orthorhombic tridymite (SiO2) [C222_1], -1% equibiaxial strain in (001)
functional: r²SCAN+rVV10
V/N: 14.0 Å³ per atom
experiment: unstrained SiO2 (C2221): volume = 15.08 Å³/atom (diffraction)

CaLuSe2 [R-3m]
functional: DFT-r2SCAN
V/N: 23.7 Å³ per atom

AlTlBi2 [I-42d]
functional: DFT (LDA)
V/N: 34.6 Å³ per atom

ordered SnTe0.75Se0.25 [C2]
functional: DFT-HSE06
V/N: 31.8 Å³ per atom

LiNbO3-type MgTiO3 [R3c]
functional: rigid-ion Morse (force field)
V/N: 10.3 Å³ per atom
experiment: MgTiO3 (R-3): volume = 10.26 Å³/atom (diffraction)

CaLaSi2 [Amm2]
functional: PET-OMat-S (machine-learned potential)
V/N: 24.7 Å³ per atom

HfTi3CN [Amm2]
functional: PET-MAD-S 1.6 (machine-learned potential)
V/N: 13.4 Å³ per atom

sphalerite (ZnS), -0.8% equibiaxial strain in (110)
functional: DFT-PBEsol
V/N: 19.0 Å³ per atom
experiment: unstrained ZnS (F-43m): volume = 19.09 Å³/atom (diffraction)

BaCu2Se2 [P-3m1]
functional: HISS+SOC
V/N: 23.1 Å³ per atom
experiment: BaCu2Se2 (Pnma): volume = 21.78 Å³/atom (diffraction)

ordered Rb0.5K0.5TlCl2 [P2/m]
functional: DFT-r2SCAN
V/N: 33.5 Å³ per atom

Na2Pd3O4 [Immm]
functional: r²SCAN+D3(BJ)
V/N: 12.0 Å³ per atom

ZnWN2 [P6_3/mmc]
functional: DFT-r2SCAN
V/N: 9.9 Å³ per atom

C2ClNO [P-1], at p = 6 GPa
functional: r²SCAN+D3(BJ)
V/N: 13.0 Å³ per atom

CrCuTe4 [P2/m]
functional: PET-OMat-S (machine-learned potential)
V/N: 26.6 Å³ per atom

V5MoSi2 [P-4m2]
functional: DFT-PBEsol
V/N: 12.9 Å³ per atom

CdIn2PbO6 [R3]
functional: DFT (LDA)
V/N: 12.9 Å³ per atom